compound & space group & system & method & remark & result & observed \\
\hline
KScPb2Se6 & Amm2 & - & PW91 & - & near-Fermi-level density of states (DOS, window half-width ≈ 0.2 eV) 0.223 states/eV per atom & - \\
HfZrSe2Te2 & - & ultrathin sheet & BLYP & - & electron affinity (EA) 4.50 eV & - \\
rutile iridium dioxide & - & -2% uniaxial strain along [110] & PET-OMat-S (machine-learned potential) & - & volume per atom 10.8 Å³/atom & unstrained IrO2 (P42/mnm): volume = 10.68 Å³/atom (diffraction) \\
Co2PtNi5 & P4/mmm & - & PBEsol & - & formation energy from the elements -0.01 eV/atom & - \\
CuInO2 & I4mm & at 8 GPa & r2SCAN+D4 & - & calculated bandgap 0.00 eV & - \\
PtCd2Zn & P4/mmm & - & PBEsol & - & formation energy from the elements -0.12 eV/atom & - \\
Ga5P4As & R3m & +1.5% shear strain between [0001] and [1-100] & PBE & - & average distance from each atom to its closest neighbor 2.390 Å; minimum first-shell distance around P 2.380 Å; longest P–X distance (X = first-shell neighbor) 2.403 Å & - \\
anatase-type stannic oxide & - & - & PBE & - & static dielectric constant κ 10.0 & SnO2 (cassiterite, P42/mnm): static permittivity = 14 (natural mineral grains) \\
Si2CGe & P3m1 & -2.25% uniaxial strain along [0001] & r2SCAN & - & near-Fermi-level density of states (DOS, window half-width ≈ 0.4 eV) 0.116 states/eV per atom; strain energy E_s 7.087 meV atom⁻¹; applied uniaxial stress (σ > 0 for tension) -6.769 GPa & - \\
CSi7 & Cm & - & PBE & - & near-Fermi-level density of states (DOS, window half-width ≈ 0.2 eV) 0.045 states/eV per atom & - \\
zirconium diselenide & P42/nmc & - & HSE06@PBE & - & calculated smallest valence-to-conduction band gap at the same k-point 1.507 eV & ZrSe2 (P-3m1): smallest direct gap = 1.61 eV \\
TaAs & F-43m & - & PBEsol & - & near-Fermi-level density of states (DOS, window half-width ≈ 0.2 eV) 1.125 states/eV per atom; mean magnitude of the group velocity on the Fermi surface 2.904 10⁵ m/s; total-energy difference E − E_I41md 1183 meV atom⁻¹ & - \\
C15 ZrCo2 & Fd-3m & spins ferromagnetic & PBE & - & near-Fermi-level density of states (DOS, window half-width ≈ 0.2 eV) 1.305 states/eV per atom; spin polarization ratio near the Fermi energy -2.53 %; maximum site-projected spin moment 0.201 μ_B & - \\
InBiPBr & - & ultrathin sheet, +4% biaxial strain in its plane & PBEsol & doubtful & ionization potential (IP) 5.10 eV & - \\
ε-dititanium nitride & - & +3% uniaxial strain along [100], other dimensions held & LDA & - & near-Fermi-level density of states (DOS, window half-width ≈ 0.2 eV) 0.486 states/eV per atom; strain energy E_s 11.12 meV atom⁻¹; applied uniaxial stress (σ > 0 for tension) 9.785 GPa & - \\
VNbS4 & Cmmm & - & MACE-MPA-0 (machine-learned potential) & - & volume per atom 19.0 Å³/atom & - \\
NbMo3C2N2 & Pm & -2.4% biaxial strain in the (010) plane, other dimensions held & PET-MAD-S 1.6 (machine-learned potential) & - & strain energy E_s 30.94 meV atom⁻¹; mean in-plane normal stress in the tension-positive convention -20.50 GPa & - \\
Li2Ni2TiO5 & C2 & - & r2SCAN & - & maximum site-projected spin moment 1.630 μ_B & - \\
Al2PSb & R3m & +0.8% biaxial strain in the (0001) plane & PBEsol & - & volume per atom 24.9 Å³/atom & - \\
CoAuSn8 & C222 & -3% uniaxial strain along [100] & SevenNet-0 (machine-learned potential) & - & volume per atom 24.6 Å³/atom & - \\
diamond cubic silicon & Fd-3m & - & HSEsol & - & calculated bandgap 1.10 eV & band gap = 1.1 eV (bulk) \\
NbW2Mo2 & Fmm2 & +0.75% biaxial strain in the (001) plane & MACE-MPA-0 (machine-learned potential) & - & volume per atom 16.4 Å³/atom & - \\
In6GaAlN8 & P3m1 & -3% uniaxial strain along [0001] & PBEsol & - & electron effective mass m* 0.06 m_e & - \\
HfV3Si4 & Pm & - & PET-OMat-S (machine-learned potential) & without LO-TO splitting & ω_max(Γ) 465 cm^-1 & - \\
Cs2SnBr3I3 & R3m & - & HSE06@PBE & - & calculated smallest valence-to-conduction band gap at the same k-point 1.425 eV & Cs2SnBr3I3 (cubic, Fm-3m): band gap = 1.43 eV \\
lead sesquioxide & Cmcm & -1% uniaxial strain along [100] & PBEsol & - & lattice parameter a 3.318 Å; unit-cell parameter b 11.11 Å; c 8.172 Å; D_calc 10.19 g/cm^3; average distance from each atom to its closest neighbor 2.242 Å; minimum first-shell distance around Pb 2.206 Å & unstrained Pb2O3 (P21/c): density = 10.05 g/cm³ (298 K) \\
In3Al2GaSe6 & - & sheet, on the lattice of In3Al2GaS6 & HSE06@PBE & - & calculated smallest valence-to-conduction band gap at the same k-point 2.116 eV & - \\
NbWS4 & P-3m1 & -2.25% biaxial strain in the (0001) plane & LDA & - & near-Fermi-level density of states (DOS, window half-width ≈ 0.4 eV) 0.350 states/eV per atom & - \\
HfSnO4 & Cmmm & +2.4% uniaxial strain along [100], other dimensions held & HSE06@PBE & - & calculated bandgap 3.93 eV & - \\
VO2 & P42/mnm & on the lattice of SnO2 & PBEsol & - & near-Fermi-level density of states (DOS, window half-width ≈ 0.2 eV) 1.062 states/eV per atom; spin polarization ratio near the Fermi energy 100 %; maximum site-projected spin moment 1.188 μ_B & - \\
B6N5P & Cm & -2.4% biaxial strain in the (001) plane & GFN1-xTB (tight binding) & doubtful & harmonic average of the effective mass of holes over crystal directions 0.577 m_e & - \\
beta-cobalt & - & - & r2SCAN & - & θ_D from elastic constants 516.2 K & Debye temperature = 410 K (cubic) \\